DFT results

Task: estimate the r²SCAN result for CoNi7Ge4Si4 (Pm) (-2% biaxial strain in the (010) plane).
Answer: V/N 12.3 Å^3/atom

Task: estimate the PBEsol result for SnIn2PdAu4 (Pmm2).
Answer: V/N 19.5 Å^3/atom

Task: estimate the PET-OMat-S (machine-learned potential) result for TiWTa (P3m1).
Answer: V/N 17.4 Å^3/atom

Task: estimate the PBEsol result for GePbCSn (P3m1) (-1.5% (0001) biaxial strain).
Answer: V/N 22.7 Å^3/atom

Task: estimate the r²SCAN result for Pb2ZrTaO6 (P4/mmm) (-0.75% biaxial strain in the (001) plane).
Answer: V/N 13.8 Å^3/atom

Task: estimate the PET-MAD-S 1.6 (machine-learned potential) result for BiSbS4 (P-6m2).
Answer: V/N 23.5 Å^3/atom

Q: What does PET-MAD-S 1.6 (machine-learned potential) give for VTiTa2C4 (C2/m)?
A: The V/N is 10.3 Å^3/atom.

Task: estimate the PBE result for Mg6Ni16As7 (Fm-3m).
Answer: V/N 13.2 Å^3/atom

Task: estimate the PBE result for GeSnO4 (P21/c).
Answer: V/N 11.1 Å^3/atom

Q: What does MACE-MPA-0 (machine-learned potential) give for Zn3LiB (P6/mmm) (P = 3 GPa)?
A: The V/N is 13.6 Å^3/atom.

Q: What does PBEsol give for Cu6AlGe (Pmm2) (+1% biaxial strain in the (100) plane)?
A: The V/N is 12.2 Å^3/atom.

When Pb3Eu (Pm-3m) is measured, the volume is 29.74 Å³/atom (diffraction).
Q: What does PBEsol give for Pb3Eu (P4/mmm)?
A: The V/N is 28.5 Å^3/atom.

Task: estimate the Stillinger-Weber (force field) result for ordered CdS0.5Se0.5 (P3m1) (P = 0.5 GPa).
Answer: V/N 26.0 Å^3/atom

Q: What does PBEsol give for Al2CoPt (P4/mmm)?
A: The V/N is 12.8 Å^3/atom.

Q: What does PBEsol give for Ti2RuHfO8 (C2/m)?
A: The V/N is 10.9 Å^3/atom.

Task: estimate the PBEsol result for SnSi2 (Cm) (uniaxial [100] strain of +1.2%).
Answer: V/N 24.5 Å^3/atom

Q: What does PBE give for ordered Ta0.5Nb0.5N (P-6)?
A: The V/N is 10.9 Å^3/atom.

Experimentally, GaTh (Pnma) has a volume of 25.58 Å³/atom (diffraction).
Q: What does rVV10+SOC give for GaTh (R-3m) (remark: doubtful: it relaxed to a cell whose proportions differ from the given one's by over 8%)?
A: The V/N is 28.5 Å^3/atom.

Q: What does LDA give for NbTaC (P3m1)?
A: The V/N is 13.5 Å^3/atom.

Task: estimate the SevenNet-0 (machine-learned potential) result for Nb3WO8 (C2/m) (+0.75% uniaxial strain along [010]) (remark: doubtful: it relaxed to a cell whose proportions differ from the given one's by over 8%).
Answer: V/N 12.5 Å^3/atom

Task: estimate the r²SCAN result for HfAl2BaO6 (P4/mmm) (P = 5 GPa).
Answer: V/N 10.2 Å^3/atom

Task: estimate the rev-vdW-DF2 result for SnCdS2 (P4mm).
Answer: V/N 24.4 Å^3/atom

Task: estimate the PET-OMAD-S (machine-learned potential) result for ordered ZnSe0.5Te0.5 (R3m).
Answer: V/N 25.2 Å^3/atom

Q: What does PBE give for TiZr2HfSi4 (Pm) (-2% (001) biaxial strain)?
A: The V/N is 16.4 Å^3/atom.